Calculated properties

When LaCuIn (P6_3/mmc, No. 194) is calculated with GGA-PBEsol, the cell volume per atom is 23.1 A^3/atom.
When CsLiMgS2 (C2/m) is calculated with HSE, the cell volume per atom is 25.2 A^3/atom.
We ran LDA on CaPtSi (P4/nmm, No. 129) and found that its cell volume per atom is 19.4 A^3/atom.
We ran LDA on SrZn2O3 (Immm, No. 71) and found that its cell volume per atom is 11.8 A^3/atom.
We ran HSE on rutile-type zirconium dioxide and found that its cell volume per atom is 12.8 A^3/atom. In the lab, ZrO2 (P21/c) shows a volume of 11.72 Å³/atom (diffraction).
When SrYPb4 (I-4m2, No. 119) is calculated with GGA-PBEsol, the cell volume per atom is 32.3 A^3/atom.
When SnSi3 (R3m, No. 160) is calculated with GFN1-xTB (tight binding), the cell volume per atom is 24.1 A^3/atom.
We ran GGA-PBEsol on Hf5ZrGa2N2 (Amm2) and found that its cell volume per atom is 16.1 A^3/atom.